{"compound": "InAu2AsS4", "space_group": "P1", "system": "external pressure of 4 GPa", "method": "PBEsol", "theoretical lowest direct band-gap energy E_dir [eV]": 0.780}
{"compound": "B20 RuGe", "space_group": "P213", "system": "-1% uniaxial strain along [111]", "method": "r2SCAN", "theoretical lowest direct band-gap energy E_dir [eV]": 0.288, "measured": "unstrained RuGe (B20 cubic, P213): band gap 0.15 eV (ceramic, electrical resistivity)"}
{"compound": "ordered Sn0.5Si0.5O2", "space_group": "Cmmm", "method": "evGW0@r²SCAN", "theoretical lowest direct band-gap energy E_dir [eV]": 4.871}
{"compound": "tetragonal rutile tin dioxide", "system": "+3.6% shear deformation between [001] and [110]", "method": "rev-vdW-DF2", "theoretical lowest direct band-gap energy E_dir [eV]": 0.763, "measured": "SnO2 (P42/mnm): band gap 3.5 eV (n-type electrode)"}
{"compound": "KNa2Au3BiSb", "space_group": "R3m", "method": "HSE06", "theoretical lowest direct band-gap energy E_dir [eV]": 0.683}
{"compound": "AlSiCN", "space_group": "P3m1", "system": "at 8 GPa", "method": "evGW0@r²SCAN", "theoretical lowest direct band-gap energy E_dir [eV]": 6.359}
{"compound": "CdHgZn2Se4", "space_group": "P-42m", "system": "at the lattice parameters of CdHgZn2S4", "method": "r²SCANh", "theoretical lowest direct band-gap energy E_dir [eV]": 1.713}
{"compound": "RbAg2Cl3", "space_group": "Immm", "method": "SCAN0", "theoretical lowest direct band-gap energy E_dir [eV]": 4.638}
{"compound": "Ba4AsSe2I", "space_group": "P2/m", "method": "DSH", "theoretical lowest direct band-gap energy E_dir [eV]": 1.392}
{"compound": "AlB4N5", "space_group": "R3m", "system": "biaxial ε∥ = +1%, (0001) plane", "method": "r2SCAN", "theoretical lowest direct band-gap energy E_dir [eV]": 4.808}
{"compound": "Tl2SnMg2Te4", "space_group": "C2/m", "method": "HISS+SOC", "theoretical lowest direct band-gap energy E_dir [eV]": 1.520, "harmonic mean of the directional hole effective masses [m_e]": 0.287}
{"compound": "NaCuSe", "space_group": "Cmcm", "system": "external pressure of 6 GPa", "method": "DD-PBE0", "theoretical lowest direct band-gap energy E_dir [eV]": 2.971}
{"compound": "PdSnS4", "space_group": "C2/m", "method": "rVV10", "theoretical lowest direct band-gap energy E_dir [eV]": 0.896}
{"compound": "Li2ScTlS2Se2", "space_group": "P1", "system": "uniaxial strain ε = -1.5% along [010]", "method": "GW (G₀W₀@r²SCAN)", "theoretical lowest direct band-gap energy E_dir [eV]": 3.326}
{"compound": "MgHgZn2Te4", "space_group": "P-4m2", "method": "AM05", "theoretical lowest direct band-gap energy E_dir [eV]": 0.735}
{"compound": "AgInSnS4", "space_group": "I-4", "method": "HSE06", "theoretical lowest direct band-gap energy E_dir [eV]": 2.281}